First-principles data

Q: What does r²SCAN+U give for rhombohedral F8K2Ni3 (R-3m) (remark: the magnetic order is undecided)?
A: The maximum local moment m_max is 1.75 μ_B, the μ_0M_s is 0.36 T and the energy of the lowest non-ferromagnetic order relative to the ferromagnetic state is 0.0 meV per magnetic atom.

Task: estimate the DFT (r2SCAN) result for tetragonal Ba2NbO6V (I4/mmm) (remark: the magnetic order is undecided).
Answer: maximum local moment m_max 1.42 μ_B, μ_0M_s 0.00 T and absolute DOS spin polarization at E_F 0.00 %

Task: estimate the DFT (r2SCAN) result for orthorhombic CoMn2Sn3 (Cmmm).
Answer: maximum local moment m_max 3.51 μ_B, μ_0M_s 0.82 T, absolute DOS spin polarization at E_F 12 % and energy of the lowest non-ferromagnetic order relative to the ferromagnetic state 15 meV per magnetic atom

Task: estimate the DFT (r2SCAN) result for triclinic BiMoO4 (P-1).
Answer: maximum local moment m_max 0.43 μ_B, μ_0M_s 0.00 T and energy of the lowest non-ferromagnetic order relative to the ferromagnetic state -8 meV per magnetic atom

Task: estimate the r²SCAN+U result for rhombohedral CrDy3O6 (R-3) (remark: 4f moments left out; the magnetic order is undecided).
Answer: maximum local moment m_max 2.52 μ_B, μ_0M_s 0.00 T and energy of the lowest non-ferromagnetic order relative to the ferromagnetic state 0.0 meV per magnetic atom

Task: estimate the hybrid DFT (HSE06) result for rutile FeF2 (P42/mnm).
Answer: maximum local moment m_max 3.46 μ_B, μ_0M_s 0.00 T and energy of the lowest non-ferromagnetic order relative to the ferromagnetic state -20 meV per magnetic atom
Measurements on FeF2 (P42/mnm) find an ordered moment of 3.93 μB (rutile, single crystal, for Fe, high-energy nonresonant magnetic x-ray diffraction). Measurements on FeF2 (amorphous) find a saturation moment per atom of 1.3 μB (film, approximate; saturated at high field, below 21 K, magnetization).

Q: What does r²SCAN+U give for monoclinic CaFe3O12Si4 (C2)?
A: The maximum local moment m_max is 3.51 μ_B, the μ_0M_s is 0.00 T and the energy of the lowest non-ferromagnetic order relative to the ferromagnetic state is -1 meV per magnetic atom.

Q: What does DFT (r2SCAN) give for monoclinic LiMn3O6 (C2/c)?
A: The maximum local moment m_max is 3.25 μ_B, the μ_0M_s is 0.00 T and the energy of the lowest non-ferromagnetic order relative to the ferromagnetic state is -27 meV per magnetic atom.

Task: estimate the DFT (r2SCAN) result for rhombohedral Cd2InMo3Se8 (R-3m).
Answer: maximum local moment m_max 2.17 μ_B, μ_0M_s 0.00 T and energy of the lowest non-ferromagnetic order relative to the ferromagnetic state -41 meV per magnetic atom

Q: What does DFT (r2SCAN) give for rhodochrosite (manganous carbonate)?
A: The maximum local moment m_max is 4.27 μ_B, the μ_0M_s is 0.00 T and the energy of the lowest non-ferromagnetic order relative to the ferromagnetic state is -21 meV per magnetic atom.
Experiment gives it an ordered moment of 5 μB (calcite, for Mn).

Q: What does DFT (r2SCAN) give for beta-USi2 (P6/mmm)?
A: The maximum local moment m_max is 2.14 μ_B, the μ_0M_s is 0.00 T, the absolute DOS spin polarization at E_F is 0.00 % and the energy of the lowest non-ferromagnetic order relative to the ferromagnetic state is -59 meV per magnetic atom.

Task: estimate the DFT (r2SCAN) result for tetragonal GeMn3N (I4/mcm).
Answer: maximum local moment m_max 3.24 μ_B, μ_0M_s 0.60 T, absolute DOS spin polarization at E_F 24 % and energy of the lowest non-ferromagnetic order relative to the ferromagnetic state -220 meV per magnetic atom
In the lab, GeMn3N (I4/mcm) shows a saturation moment per atom of 0.158 μB (T4 tetragonal, approximate, extrapolated to 0 K and infinite field).

Q: What does r²SCAN+rVV10 give for rhombohedral Bi3Cu2O14Sb3 (R-3m) (remark: the magnetic order is undecided)?
A: The maximum local moment m_max is 0.78 μ_B, the μ_0M_s is 0.08 T, the absolute DOS spin polarization at E_F is 100 % and the energy of the lowest non-ferromagnetic order relative to the ferromagnetic state is 2 meV per magnetic atom.

Task: estimate the DFT (r2SCAN) result for trigonal Fe2Ga3 (P-3m1) (remark: the magnetic order is undecided).
Answer: maximum local moment m_max 2.44 μ_B, μ_0M_s 0.00 T, absolute DOS spin polarization at E_F 0.00 % and energy of the lowest non-ferromagnetic order relative to the ferromagnetic state -2 meV per magnetic atom

Task: estimate the DFT (r2SCAN) result for orthorhombic Fe5Ga7Nd (Imm2) (remark: 4f moments left out).
Answer: maximum local moment m_max 2.76 μ_B, μ_0M_s 0.72 T, absolute DOS spin polarization at E_F 37 % and energy of the lowest non-ferromagnetic order relative to the ferromagnetic state 24 meV per magnetic atom

Task: estimate the r²SCAN+U result for triclinic F11Li4OV3 (P1).
Answer: maximum local moment m_max 1.58 μ_B, μ_0M_s 0.00 T and energy of the lowest non-ferromagnetic order relative to the ferromagnetic state -2 meV per magnetic atom

Task: estimate the r²SCAN+rVV10 result for orthorhombic Ba2InPb (Amm2) (remark: the magnetic order is undecided).
Answer: maximum local moment m_max 0.09 μ_B, μ_0M_s 0.04 T and absolute DOS spin polarization at E_F 48 %

Task: estimate the DFT (r2SCAN) result for Gd3BiO3 (C2/m).
Answer: maximum local moment m_max 6.86 μ_B, μ_0M_s 0.00 T and energy of the lowest non-ferromagnetic order relative to the ferromagnetic state -9 meV per magnetic atom

Q: What does DFT (r2SCAN) give for monoclinic La2MnO6Ti (P21/c)?
A: The maximum local moment m_max is 4.09 μ_B, the μ_0M_s is 0.00 T and the energy of the lowest non-ferromagnetic order relative to the ferromagnetic state is -9 meV per magnetic atom.

Q: What does r²SCAN+rVV10 give for CuTi4Se8 (F-43m) (remark: the magnetic order is undecided)?
A: The maximum local moment m_max is 0.13 μ_B, the μ_0M_s is 0.02 T, the absolute DOS spin polarization at E_F is 44 % and the energy of the lowest non-ferromagnetic order relative to the ferromagnetic state is 0.0 meV per magnetic atom.

Task: estimate the vdW-DF-cx result for L10 MnGa (P4/mmm).
Answer: maximum local moment m_max 2.46 μ_B, μ_0M_s 1.10 T, absolute DOS spin polarization at E_F 24 % and energy of the lowest non-ferromagnetic order relative to the ferromagnetic state 38 meV per magnetic atom
In experiments on MnGa (L1_0, P4/mmm), the saturation magnetisation is 0.78 T.

Q: What does r²SCAN+U give for monoclinic Mn3(AsO4)2 (manganese orthoarsenate) (P21/c) (remark: the magnetic order is undecided)?
A: The maximum local moment m_max is 4.25 μ_B, the μ_0M_s is 0.34 T and the energy of the lowest non-ferromagnetic order relative to the ferromagnetic state is -9 meV per magnetic atom.

Q: What does r²SCANh give for monoclinic Li2O6TiV2 (C2/m)?
A: The maximum local moment m_max is 1.46 μ_B, the μ_0M_s is 0.00 T and the energy of the lowest non-ferromagnetic order relative to the ferromagnetic state is -45 meV per magnetic atom.

Q: What does DFT (r2SCAN) give for Dy2Ni3Ga5 (Ibam) (remark: 4f moments left out; the magnetic order is undecided)?
A: The maximum local moment m_max is 0.24 μ_B, the μ_0M_s is 0.00 T, the absolute DOS spin polarization at E_F is 0.00 % and the energy of the lowest non-ferromagnetic order relative to the ferromagnetic state is -1 meV per magnetic atom.

Q: What does DFT (r2SCAN) give for orthorhombic Cu3InO6 (Cmmm)?
A: The maximum local moment m_max is 0.92 μ_B, the μ_0M_s is 0.00 T and the energy of the lowest non-ferromagnetic order relative to the ferromagnetic state is -49 meV per magnetic atom.

Task: estimate the DFT (r2SCAN) result for tetragonal Mn8Rh (I4/mmm).
Answer: maximum local moment m_max 3.68 μ_B, μ_0M_s 0.00 T, absolute DOS spin polarization at E_F 11 % and energy of the lowest non-ferromagnetic order relative to the ferromagnetic state -270 meV per magnetic atom

Q: What does revTPSS give for cubic Co7Fe (Im-3m)?
A: The maximum local moment m_max is 2.71 μ_B, the μ_0M_s is 2.06 T, the absolute DOS spin polarization at E_F is 75 % and the energy of the lowest non-ferromagnetic order relative to the ferromagnetic state is 160 meV per magnetic atom.

Task: estimate the DFT (r2SCAN) result for Fe9Co2 (C2/m).
Answer: maximum local moment m_max 2.84 μ_B, μ_0M_s 2.52 T, absolute DOS spin polarization at E_F 50 % and energy of the lowest non-ferromagnetic order relative to the ferromagnetic state 129 meV per magnetic atom

Q: What does DFT (r2SCAN) give for tetragonal Co2Ge2La (I4/mmm)?
A: The maximum local moment m_max is 1.15 μ_B, the μ_0M_s is 0.00 T, the absolute DOS spin polarization at E_F is 0.00 % and the energy of the lowest non-ferromagnetic order relative to the ferromagnetic state is -25 meV per magnetic atom.

Q: What does DFT-PBEsol give for tetragonal B2Co5Si (I4/mcm) (remark: the magnetic order is undecided)?
A: The maximum local moment m_max is 0.78 μ_B, the μ_0M_s is 0.00 T, the absolute DOS spin polarization at E_F is 0.00 % and the energy of the lowest non-ferromagnetic order relative to the ferromagnetic state is -2 meV per magnetic atom.

Q: What does DFT (r2SCAN) give for MnFeGa (P4/mmm)?
A: The maximum local moment m_max is 3.65 μ_B, the μ_0M_s is 0.99 T, the absolute DOS spin polarization at E_F is 9 % and the energy of the lowest non-ferromagnetic order relative to the ferromagnetic state is -10 meV per magnetic atom.

Q: What does DFT (r2SCAN) give for monoclinic CuO4Ru (P2/c)?
A: The maximum local moment m_max is 1.01 μ_B, the μ_0M_s is 0.19 T and the absolute DOS spin polarization at E_F is 99 %.